## Ba2OTe [P4/nmm]
HSE06 hybrid DFT results
calculated band-gap energy: 2.66 eV
experiment: optical gap = 2.93 eV (for light polarised perpendicular to c, at an unstated temperature, by optical absorption, on a thin flake of a single crystal)

## BeGeP2 [I-42d]
r2SCAN meta-GGA results
calculated band-gap energy: 1.15 eV

## ordered Hg₀.₂₅Mg₀.₇₅Te [Amm2], uniaxial strain ε = +1% along [001]
DFT-LDA results
calculated band-gap energy: 1.14 eV

## LaAu4Sn [P6/mmm]
HSE06 hybrid DFT results
calculated band-gap energy: 0.00 eV